First-principles data

LDA gives In3GaAs4 (Pmm2) (-1% biaxial strain in the (001) plane) a theoretical band gap E_g of 0.0 eV. In the lab, unstrained In0.75Ga0.25As (alloy, F-43m) shows a band gap of 0.57 eV (12 K, band-to-band photoluminescence peak). PBEsol predicts that D022 Mn3Ga (I4/mmm) has a lattice parameter a of 3.727 Å, a unit cell dimension c of 6.946 Å, a volumetric mass density of 8.073 g cm⁻³, an avg. NN distance r_NN of 2.547 Å, a shortest bond length from Mn to its first coordination sphere of 2.547 Å and a largest Mn–ligand distance in the first coordination shell of 2.635 Å. Measurements on it find a = 3.91, c = 7.1 Å (tetragonal) and a density of 7184 kg/m³ (tetragonal, 300 K, from X-ray cell). PET-OMat-S (machine-learned potential) gives Pt3Co2Ni (Cmmm) a volume per atom of 13 A^3/atom. PBEsol predicts that Ga4As3Sb (R3m) (-2.4% biaxial strain in the (0001) plane) has a theoretical band gap E_g of 0.0 eV. As measured, GaAs0.75Sb0.25 (alloy, F-43m) has a band gap of 1.08 eV (film, 300 K, photoemission). PBE predicts that GeZrO4 (P-4m2) has a theoretical band gap E_g of 0.9 eV. PBE predicts that ScBa2NbO6 (P4/mmm) has a volume per atom of 14 A^3/atom. PBEsol predicts that PbSiGe2 (P-4m2) has a volume per atom of 26 A^3/atom. r2SCAN predicts that Sr2LaCr3O8 (P4/mmm) has a net magnetization of 0.0 μB per atom. PBEsol gives YGa2 (P6/mmm) (remark: doubtful) a lowest q = 0 optical phonon frequency ν_opt (minus sign if imaginary) of 43.80 1/cm. PBEsol gives SnSiGe2 (I-42d) (-3% biaxial strain in the (001) plane) a lattice parameter a of 5.656 Å, a unit cell dimension c of 11.87 Å, a volumetric mass density of 5.110 g cm⁻³, an avg. NN distance r_NN of 2.441 Å, a shortest bond length from Si to its first coordination sphere of 2.388 Å and a largest Si–ligand distance in the first coordination shell of 2.388 Å. PBEsol predicts that Li2NiW2O8 (P-1) has a largest local magnetic moment (spin contribution) of 1.520 μB. When Li2NiW2O8 (P-1) is measured, the ordered moment is 1.8 μB (triclinic, for Ni, 1.5 K, neutron powder diffraction). PET-OMat-S (machine-learned potential) gives NiCoIrAl3 (P4mm) a formation energy of -0.7 eV per atom. PBEsol predicts that CsCl-type NaI (remark: doubtful) has a static ε_r of 19. In the lab, NaI (NaCl type, Fm-3m) shows a static permittivity of 7.28. PBE0@PBE gives Ga3AlO6 (Cm) a theoretical E_g (direct) of 4.926 eV. Measurements on Al0.5Ga1.5O3 (alloy, monoclinic beta, C2/m) find a band gap of 5.15 eV (film, XPS energy loss onset). PBEsol gives MgZnHf2O6 (R3) a formation energy of -3.0 eV per atom. PBE gives a sheet of PdNb2S4Se2 a DOS within ~0.2 eV of E_F of 0.170 states/eV per atom. PBE gives epsilon-FeSi (P213) a volume per atom of 11 A^3/atom. PBE predicts that D022 VPt3 (-3% uniaxial strain along [110]) has a DOS within ~0.2 eV of E_F of 0.868 states/eV per atom, an average electron speed at the Fermi level of 3.413 10⁵ m/s, a spin polarization P close to the Fermi level of 26.32 % and a largest local magnetic moment (spin contribution) of 0.626 μB. In the lab, unstrained VPt3 (phase not stated) shows an ordered moment of 1 μB (for V, 1.7 K, atomically ordered). PBE predicts that Sr2MgReS6 (Fm-3m) (started as I4/mmm) has a volume per atom of 22 A^3/atom. CHGNet 0.3.0 (machine-learned potential) gives VNbMo2O10 (P4mm) (+2.4% shear strain between [001] and [100]) (remark: doubtful: it relaxed to a cell whose proportions differ from the given one's by over 8%) a strain energy of 0.571 meV per atom and a shear stress of 0.535 GPa. PET-OMat-S (machine-learned potential) predicts that CdHgTe2 (P3m1) (at 1.5 GPa) has a volume per atom of 35 A^3/atom. PET-MAD-S 1.6 (machine-learned potential) gives Ti2CuAl (Pmmm) a formation energy of -0.2 eV per atom. PBE+rVV10L predicts that CuZn2GaS4 (I-42m) (+2% uniaxial strain along [001], other dimensions held) has an electron band mass of 0.15 m_0. HSE06@PBE gives a sheet of Bi2S3 an electron affinity (EA) of 5.1 eV.